Calculated properties

r2SCAN predicts that face-centered cubic gold (111) (12.0 Å thick film) has an E_vac − EF of 5.22 eV. In experiments on it, the work function is 5.31 eV (fcc, (111) face). PBEsol+D3 gives Ga₃P₂As (100) [Imm2] (5.8 Å thick film) (remark: doubtful: it includes the strain energy of another functional's geometry) a surface energy per unit area of 1.06 J/m^2. PBEsol gives ordered In₀.₇₅Al₀.₂₅N [Pm] a ρ of 6.322 g/cm³, a mean nearest-neighbour (NN) spacing of 2.019 Å, a unit cell dimension a of 5.541 Å, a length of lattice vector b of 3.408 Å, a c-axis length of 5.945 Å and a lattice parameter β (conventional cell) of 90.24 °. PBE predicts that WGeSi (110) [I4mm] (11.5 Å thick film) has an E_vac − EF of 4.31 eV. PBEsol predicts that Hf incorporated on the Ti sublattice (HfTi) in perovskite AlTi₃C (on 1 of 24 sublattice sites) has a unit cell dimension a of 4.155 Å, a mean dopant-site bond length (CN = 2) of 2.156 Å and a ΔV_atom/V_atom of 0.987 %. LAK predicts that Cu substituting for Ru in LaRu2Al2B [P4/mmm] (1 in 8) has a D(E) averaged from about 0.4 eV below to about 0.4 eV above EF of 0.418 states/eV per atom. PBEsol predicts that a neutral S vacancy (next to 3 In) in a sheet of InGaS2 (36-atom cell, from the pure elements) has a ΔEf of 1.75 eV. r2SCAN gives MnNaP [P4/nmm] a D(E) averaged from about 0.2 eV below to about 0.2 eV above EF of 0.611 states/eV per atom, a spin polarisation in the vicinity of the Fermi level of -18.02 % and a highest spin moment of any atom of 1.970 Bohr magnetons. Experiment gives it an ordered moment of 3.63 μB (for Mn, at 15 K, by neutron diffraction). PBEsol predicts that neutral antisite P on the B sublattice (PB) in InBP₂ [R3m] (28 atoms per supercell) has an average displacement of first-nearest-neighbor atoms away from the defect site of 0.286 Å and a maximum host-atom displacement of 0.415 Å. rev-vdW-DF2 predicts that neutral antisite Pt on the Zr sublattice (PtZr) (site 1 of 3) in PtZr₃S₄Te₄ [Pm] (pure-element reservoirs, 24-atom supercell) (remark: doubtful: it includes the strain energy of another functional's geometry) has a ΔEf of 3.36 eV. PBE gives vanadium incorporated on the Ti sublattice in PtTi₂Ba₄O₁₀ [Cmce] (on 1 of 4 sublattice sites) a unit cell dimension a of 5.821 Å, a length of lattice vector b of 13.43 Å, a c-axis length of 13.27 Å, a mean dopant-site bond length (CN = 5) of 1.922 Å and a ΔV_atom/V_atom of -0.423 %. SCAN predicts that a (110) film of AlSb (about 9 Å thick) has an electron affinity (EA) of 4.12 eV.